Relaxed structures from a DFT study of ZnSe (F-43m) with P on 1.56% of the Se sites (3.4×10²⁰ cm⁻³); periodic array of neutral dopants, at the undoped r2SCAN lattice

They can include metastable forms, forms that only their symmetry keeps from distorting, and reference structures, such as a clean host or a free molecule. Many lattices were held, and may come from another functional.

A doped cell (1 P, 63 Se and 64 Zn atoms), relaxed in r2SCAN on the undoped crystal's lattice:
128
Lattice="0 11.333 11.333 11.333 0 11.333 11.333 11.333 0" pbc="T T T"
Zn 2.827 2.829 0.006
Zn 5.667 5.666 0.001
Zn 8.504 8.506 0.006
Zn 11.334 11.332 0.018
Se 1.409 1.428 1.424
Se 4.25 4.25 1.416
Se 7.083 7.083 1.416
Se 9.905 9.924 1.424
Zn 5.663 2.83 2.836
Zn 2.827 5.66 2.838
Zn 8.503 5.67 2.836
Zn 5.673 8.506 2.838
Zn 11.334 8.518 2.833
Zn 14.148 11.332 2.833
Zn 8.586 11.419 2.919
Zn 11.247 14.08 2.919
Se 4.244 1.417 4.25
Se 1.409 4.243 4.238
Se 7.084 4.249 4.25
Se 4.25 7.083 4.249
Se 9.916 7.089 4.25
Se 7.09 9.924 4.238
P 9.916 12.75 4.25
Se 12.742 9.924 4.261
Zn 11.247 11.419 5.58
Zn 8.586 14.08 5.58
Zn 5.663 0.003 5.664
Zn 8.5 2.833 5.667
Zn 5.666 5.667 5.668
Zn 11.33 5.67 5.664
Zn 2.833 8.5 5.668
Zn 8.499 8.518 5.667
Zn 14.16 8.506 5.662
Zn 5.684 11.332 5.667
Zn 14.148 14.167 5.667
Zn 11.334 16.982 5.667
Se 7.084 1.416 7.083
Se 4.248 4.248 7.081
Se 9.917 4.249 7.083
Se 1.415 7.082 7.081
Se 7.085 7.085 7.081
Se 12.75 7.083 7.083
Se 4.251 9.918 7.081
Se 9.928 9.924 7.076
Se 15.583 9.916 7.083
Se 12.742 12.738 7.076
Se 7.09 12.761 7.076
Se 9.905 15.576 7.076
Zn 8.503 0.003 8.503
Zn 5.666 2.835 8.5
Zn 11.33 2.83 8.503
Zn 2.832 5.665 8.499
Zn 8.498 5.667 8.5
Zn 14.165 5.666 8.499
Zn 0.001 8.5 8.5
Zn 5.668 8.501 8.499
Zn 11.328 8.506 8.493
Zn 17 8.501 8.499
Zn 2.833 11.332 8.5
Zn 8.499 11.332 8.482
Zn 14.16 11.338 8.493
Zn 5.673 14.162 8.493
Zn 11.334 14.167 8.482
Zn 8.504 16.993 8.493
Se 9.916 1.417 9.922
Se 7.085 4.248 9.918
Se 12.75 4.25 9.916
Se 4.25 7.083 9.916
Se 9.917 7.083 9.916
Se 15.583 7.083 9.916
Se 1.415 9.918 9.918
Se 7.085 9.918 9.915
Se 12.75 9.916 9.917
Se 18.416 9.916 9.916
Se 9.916 12.75 9.911
Se 15.583 12.749 9.916
Se 4.25 12.75 9.916
Se 7.083 15.583 9.917
Se 12.748 15.581 9.915
Se 9.916 18.416 9.916
Zn 5.668 5.665 11.334
Zn 11.328 5.66 11.339
Zn 2.832 8.501 11.334
Zn 8.498 8.5 11.333
Zn 14.165 8.501 11.334
Zn 5.666 11.332 11.333
Zn 11.33 11.336 11.33
Zn 17.006 11.338 11.339
Zn 8.503 14.163 11.33
Zn 14.166 14.168 11.333
Zn 11.335 17 11.333
Zn 19.832 14.167 11.351
Se 12.75 7.084 12.749
Se 15.583 9.916 12.749
Se 9.928 4.243 12.757
Se 7.085 7.082 12.751
Se 4.248 9.918 12.751
Se 9.917 9.917 12.75
Se 7.084 12.75 12.75
Se 12.749 12.749 12.75
Se 18.423 12.738 12.757
Se 9.916 15.582 12.75
Se 15.584 15.581 12.751
Se 12.748 18.418 12.751
Zn 5.666 8.5 14.165
Zn 11.33 8.497 14.169
Zn 8.5 11.333 14.166
Zn 14.169 11.336 14.169
Zn 11.333 14.166 14.166
Zn 17.017 14.167 14.166
Zn 14.166 17 14.165
Zn 19.832 16.982 14.166
Se 9.916 7.078 15.583
Se 7.084 9.917 15.583
Se 12.749 9.917 15.583
Se 9.916 12.75 15.583
Se 15.588 12.75 15.583
Se 12.749 15.582 15.583
Se 18.423 15.576 15.594
Se 15.583 18.416 15.583
Zn 8.503 8.497 16.997
Zn 11.333 11.333 17
Zn 14.169 14.163 16.997
Zn 17.006 16.993 16.995
Se 9.916 9.917 18.416
Se 12.749 12.75 18.416
Se 15.583 15.583 18.416
Se 18.416 18.417 18.416
